Formula & Space group & System & Functional & Result & experimental value \\
\hline
Al$_{2}$PAs & P$\bar{3}$m1, trigonal & Be$_\text{Al}$ (site 2 of 5), site fraction 1/24 & DFT (PBE) & lattice parameter along the a axis 3.681 Å; c 23.52 Å; average distance from the dopant site to its 8 nearest neighbors 2.553 Å; volume change per atom -0.813 % & - \\
GaAl2Sb3 & Imm2 & Sn substituting for Sb (next to 2 Al and 2 Ga), 1 in 15 & DFT (PBEsol) & lattice parameter along the a axis 4.347 Å; cell length b 13.01 Å; c 6.173 Å; average distance from the dopant site to its 4 nearest neighbors 2.630 Å; volume change per atom 0.021 % & - \\
NbWSe2Te2 & P3m1 & - & rev-vdW-DF2 & lattice parameter along the a axis 3.489 Å; c 13.43 Å & - \\
WTa$_{2}$Si$_{6}$ & - & (001)-oriented film, ~13 Å thick ({0001} of the parent hexagonal lattice) & DFT (PBE) & lattice parameter along the a axis 4.738 Å; cell length b 8.293 Å; ⟨d$_{NN}$⟩ 2.549 Å; vertical distance between the top and bottom atoms 11.10 Å & - \\
PtSn$_{2}$S$_{4}$Se$_{2}$ & - & P$_\text{Se}$ in a sheet, site fraction 1/6 & DFT (PBE) & lattice parameter along the a axis 3.734 Å; cell length b 19.25 Å; vertical distance between the top and bottom atoms 3.022 Å; average distance from the dopant site to its 3 nearest neighbors 2.437 Å; areal strain based on area per atom 0.269 % & - \\
TaVC$_{2}$ & R$\bar{3}$m, rhombohedral & Mo$_\text{V}$, doped with 14.3% molybdenum & DFT (PBE) & lattice parameter along the a axis 3.088 Å; c 14.94 Å; average distance from the dopant site to its 6 nearest neighbors 2.177 Å; volume change per atom 0.991 % & - \\
ZnMgSe$_{2}$ & R3m, rhombohedral & P$_\text{Se}$ (next to 3 Mg and 1 Zn), doped with 25% phosphorus & DFT (PBEsol) & lattice parameter along the a axis 3.994 Å; c 20.60 Å; average distance from the dopant site to its 4 nearest neighbors 2.501 Å; volume change per atom -2.152 % & - \\
zinc-blende GaSb & F$\bar{4}$3m, cubic & Sn$_\text{Sb}$, site fraction 1/16 & DFT (PBEsol) & lattice parameter along the a axis 6.108 Å; average distance from the dopant site to its 4 nearest neighbors 2.604 Å; volume change per atom -0.217 % & - \\
Al$_{2}$In$_{4}$P$_{3}$Sb$_{3}$ & P3m1, trigonal & - & r2SCAN meta-GGA & lattice parameter along the a axis 4.315 Å; c 21.19 Å & - \\
BiCsF$_{6}$ & R$\bar{3}$, rhombohedral & - & r2SCAN meta-GGA & lattice parameter along the a axis 7.928 Å; c 8.127 Å; ρ 5.134 g/cm³; ⟨d$_{NN}$⟩ 2.149 Å; average nearest-neighbor distance around Bi (CN = 6) 2.016 Å & a = 7.93, c = 8.27 Å (powder) \\
Zr$_{3}$HfO$_{8}$ & Pmm2, orthorhombic & Nb$_\text{Zr}$ (site 2 of 2), site fraction 1/6 & DFT (PBEsol) & lattice parameter along the a axis 3.577 Å; cell length b 7.141 Å; c 5.148 Å; average distance from the dopant site to its 4 nearest neighbors 2.002 Å; volume change per atom -0.582 % & - \\
GeSb$_{2}$S$_{4}$ & R3m, rhombohedral & I$_\text{S}$ (site 3 of 4), site fraction 1/16 & rev-vdW-DF2 & lattice parameter along the a axis 3.884 Å; c 38.92 Å; average distance from the dopant site to its 6 nearest neighbors 3.188 Å; volume change per atom 4.293 % & - \\
GaAlSb2 & R3m & Cd substituting for Al, 1 in 7 & DFT (PBEsol) & lattice parameter along the a axis 4.335 Å; c 21.42 Å; average distance from the dopant site to its 4 nearest neighbors 2.741 Å; volume change per atom 0.764 % & - \\
rutile MnF$_{2}$ & - & Se$_\text{F}$, site fraction 1/16 & DFT (PBEsol) & lattice parameter along the a axis 4.910 Å; c 3.302 Å; average distance from the dopant site to its 3 nearest neighbors 2.367 Å & - \\
tetragonal ZrO$_{2}$ & - & - & DFT (PBEsol) & lattice parameter along the a axis 3.587 Å; c 5.176 Å; ρ 6.145 g/cm³; ⟨d$_{NN}$⟩ 2.077 Å; average nearest-neighbor distance around Zr (CN = 4) 2.077 Å & a = 5.11 Å (tetragonal, face-centred fluorite-type cell), density = 6.1 g/cm³ (tetragonal, high-temperature form) \\
Sc$_{4}$SeTe$_{5}$ & Cm, monoclinic & - & rev-vdW-DF2 & lattice parameter along the a axis 14.76 Å; cell length b 3.858 Å; c 10.00 Å; ρ 5.277 g/cm³; ⟨d$_{NN}$⟩ 2.798 Å; lattice parameter β (conventional cell) 97.62 ° & - \\
Ge4S2SeTe & Pm & - & rVV10 & lattice parameter along the a axis 4.608 Å; cell length b 3.914 Å; c 11.10 Å; ρ 4.654 g/cm³; ⟨d$_{NN}$⟩ 2.557 Å; lattice parameter β (conventional cell) 90.13 ° & - \\
GaLuO3 & Cm & In substituting for Lu (4-fold site), 1 in 6 & DFT (PBEsol) & lattice parameter along the a axis 12.45 Å; cell length b 3.167 Å; c 6.524 Å; average distance from the dopant site to its 4 nearest neighbors 2.043 Å; volume change per atom -0.388 % & - \\
GaSc$_{4}$YN$_{6}$ & P2/m, monoclinic & Si$_\text{N}$ (site 2 of 4), site fraction 1/12 & DFT (PBEsol) & lattice parameter along the a axis 5.446 Å; cell length b 3.275 Å; c 8.385 Å; average distance from the dopant site to its 6 nearest neighbors 2.623 Å; volume change per atom 8.495 % & - \\
CoSi$_{2}$ & - & (110)-oriented film, thickness ≈ 9 Å & DFT (PBEsol) & lattice parameter along the a axis 3.755 Å; cell length b 5.311 Å; ⟨d$_{NN}$⟩ 2.287 Å; vertical distance between the top and bottom atoms 7.527 Å & - \\
MoZrS$_{4}$ & P$\bar{6}$m2, hexagonal & Nb$_\text{Mo}$, doped with 11.1% niobium & PBE+D3(BJ) & lattice parameter along the a axis 3.347 Å; c 11.97 Å; average distance from the dopant site to its 6 nearest neighbors 2.487 Å; volume change per atom 0.476 % & - \\
GeSiO4 & Cmmm & Sb substituting for Si, 25% Sb & DFT (PBE) & lattice parameter along the a axis 6.347 Å; cell length b 6.327 Å; c 2.883 Å; average distance from the dopant site to its 6 nearest neighbors 2.051 Å; volume change per atom 8.806 % & - \\
ZnGeN$_{2}$ & R3m, rhombohedral & O$_\text{N}$ (next to 1 Ge and 3 Zn), at a (0001) biaxial strain of -0.8% (ordered structure's axes), site fraction 1/14 & DFT (PBEsol) & lattice parameter along the a axis 3.158 Å; c 15.86 Å; average distance from the dopant site to its 4 nearest neighbors 1.996 Å; volume change per atom 0.283 % & - \\
In$_{4}$N$_{3}$P & P$\bar{4}$3m, cubic & - & r2SCAN meta-GGA & lattice parameter along the a axis 5.224 Å & - \\
NiPtSi$_{2}$ & Pmc2$_{1}$, orthorhombic & - & DFT (PBEsol) & lattice parameter along the a axis 3.451 Å; cell length b 5.777 Å; c 5.348 Å; ρ 9.655 g/cm³; ⟨d$_{NN}$⟩ 2.318 Å; minimum interatomic distance 2.295 Å & - \\
ilmenite NbNaO$_{3}$ & - & - & DFT (PBEsol) & lattice parameter along the a axis 5.331 Å; c 15.61 Å; ρ 4.252 g/cm³; ⟨d$_{NN}$⟩ 1.986 Å; average nearest-neighbor distance around Na (CN = 6) 2.408 Å & a = 5.335, c = 15.611 Å (powder, Powder X-ray Rietveld refinement); NbNaO3 (orthorhombic, Pbcm): density = 4.55 g/cm³ \\
MoSeTe & P$\bar{6}$m2, hexagonal & Br$_\text{Se}$, site fraction 1/8 & rVV10 & lattice parameter along the a axis 3.494 Å; c 13.64 Å; average distance from the dopant site to its 3 nearest neighbors 2.704 Å; volume change per atom 1.014 % & - \\
Cd$_{5}$Se$_{2}$Te$_{3}$ & Cm, monoclinic & - & DFT (PBE) & lattice parameter along the a axis 15.15 Å; cell length b 4.572 Å; c 11.18 Å; ρ 5.444 g/cm³; ⟨d$_{NN}$⟩ 2.743 Å; lattice parameter β (conventional cell) 119.7 ° & - \\
LaLi$_{3}$CSe & P3m1, trigonal & - & DFT (PBE) & lattice parameter along the a axis 4.042 Å; c 6.819 Å; ρ 4.315 g/cm³; ⟨d$_{NN}$⟩ 2.394 Å; minimum interatomic distance 2.188 Å & - \\
RuTiO$_{4}$ & Cmmm, orthorhombic & - & r2SCAN meta-GGA & lattice parameter along the a axis 6.495 Å; cell length b 6.600 Å; c 2.962 Å & - \\
AgTi$_{2}$ & I4/mmm, tetragonal & Pt$_\text{Ag}$, site fraction 1/9 & DFT (PBEsol) & lattice parameter along the a axis 2.912 Å; c 11.62 Å; average distance from the dopant site to its 12 nearest neighbors 2.860 Å; volume change per atom -0.665 % & - \\
PdPtSi$_{2}$ & Pmn2$_{1}$, orthorhombic & - & DFT (PBE) & lattice parameter along the a axis 3.561 Å; cell length b 5.640 Å; c 6.080 Å; ρ 9.727 g/cm³; ⟨d$_{NN}$⟩ 2.450 Å; minimum interatomic distance 2.441 Å & - \\